Simulation summary

Li8La7Ge10 (Cmmm); r2SCAN; mean atomic volume 21.7 Å³/atom; vs experimental value: volume 21.44 Å³/atom (200 K, diffraction)
YV2Ge2 (I4/mmm); r2SCAN; mean atomic volume 17.6 Å³/atom
tetragonal YTi2Co2 (No. 139); r2SCAN; mean atomic volume 16.7 Å³/atom
cubic Y4Pd12In (No. 229); r2SCAN; mean atomic volume 18.0 Å³/atom
Ni3Te4 (R-3m); r2SCAN+rVV10; mean atomic volume 20.9 Å³/atom
La2Pd4Zn3Ga (P-4m2); r2SCAN; mean atomic volume 19.4 Å³/atom
triclinic C9H6FNO3S (No. 2); r2SCAN+rVV10; mean atomic volume 10.3 Å³/atom; vs experimental value: volume 11.53 Å³/atom (298 K, diffraction)
orthorhombic Sr4SbSe2 (No. 63); r2SCAN+rVV10; mean atomic volume 34.7 Å³/atom
Sc3Rh2PdGa3 (P-62m); r2SCAN; mean atomic volume 16.9 Å³/atom
trigonal CaRhF6 (No. 149); r2SCAN; mean atomic volume 14.3 Å³/atom
monoclinic Ba6Au3Sn (No. 11); r2SCAN; mean atomic volume 42.9 Å³/atom
monoclinic Rb2KCoF6 (No. 12); r2SCAN+U; mean atomic volume 17.1 Å³/atom
rhombohedral V2CSb (No. 166); r2SCAN; mean atomic volume 13.8 Å³/atom
tetragonal Ni12Zn3Ga (No. 123); r2SCAN; mean atomic volume 11.0 Å³/atom
hexagonal Y4GaN2S (No. 187); r2SCAN; mean atomic volume 18.9 Å³/atom
hexagonal EuGe3 (No. 194); r2SCAN; mean atomic volume 21.7 Å³/atom